Calculated properties

When Co4NiSi10 (Immm) is calculated with AM05, the N(E) within ~0.4 eV of E_F is 0.290 states/eV per atom.
When Lu2Si2O7 (Fd-3m) (uniaxial strain ∥ [110]: +1%) is calculated with PBEsol, the average volume per atom is 10 Å³/atom. Experimentally, unstrained Lu2Si2O7 (C2/m) has a volume of 12.51 Å³/atom (293 K, diffraction).
When GeSi2C2Sn (P3m1) is calculated with LAK (remark: doubtful: it includes the strain energy of another functional's geometry), the heat of formation is 0.5 eV atom⁻¹.
When Ta2O5 (Pmm2) (uniaxial strain ∥ [010]: -1.2%) is calculated with PBEsol, the length of lattice vector a is 3.827 angstrom, the length of lattice vector b is 7.219 angstrom, the c-axis lattice parameter is 6.215 angstrom, the ρ is 8.548 g/cm3, the average nearest-neighbour interatomic distance is 1.929 angstrom and the shortest O nearest-neighbour distance is 1.918 angstrom. Measurements on unstrained Ta2O5 (rhombic) find a density of 8.2 g/cm³.
We ran PBE+D3(BJ) on Sn4S4Se3Te (P3m1) (uniaxial strain ∥ [11-20]: +2%) and found that its length of lattice vector a is 3.772 angstrom, its c-axis lattice parameter is 23.82 angstrom, its ρ is 5.403 g/cm3, its average nearest-neighbour interatomic distance is 2.662 angstrom, its shortest Se nearest-neighbour distance is 2.695 angstrom and its longest Se–X distance (X = first-shell neighbor) is 2.737 angstrom.
When GdIn (Pm-3m) is calculated with r2SCAN, the average volume per atom is 27 Å³/atom. In experiments on it, the volume is 28.09 Å³/atom (diffraction).
We ran PBE on Al3Te4 (Fd-3m) and found that its heat of formation is -0.3 eV atom⁻¹.
When a 2D sheet of Hf2Se3S (uniaxial Δa/a_0 = +1.6%, with a the shortest lattice vector) is calculated with PBE0@PBE, the ionization potential (IP) is 6.4 eV.
When a 2D sheet of ScNbSe6 is calculated with PBEsol, the heat of formation is -0.9 eV atom⁻¹.
We ran PET-MAD-S 1.6 (machine-learned potential) on ZrTi3Si4 (Cc) (-0.75% biaxial strain in the (001) plane) and found that its average volume per atom is 15 Å³/atom.
When SnBr4 (P2_1/c) (under 6 GPa pressure) is calculated with r2SCAN+D3(BJ), the average volume per atom is 27 Å³/atom. In experiments on SnBr4 (P21/c) at ambient pressure, the volume is 38.96 Å³/atom (diffraction).
When PbGe2SiS5 (Cm) is calculated with HSE06@PBE, the computed band gap is 1.2 eV.